How well do first-principles methods describe SrYSi4N7 (P63mc)?

Volume
- calculated, r²SCAN: 11.83 Å³/atom
- calculated, r2SCAN+rVV10: 11.77 Å³/atom
- calculated, HSE06: 11.77 Å³/atom
- lab: 11.57 Å³/atom (diffraction)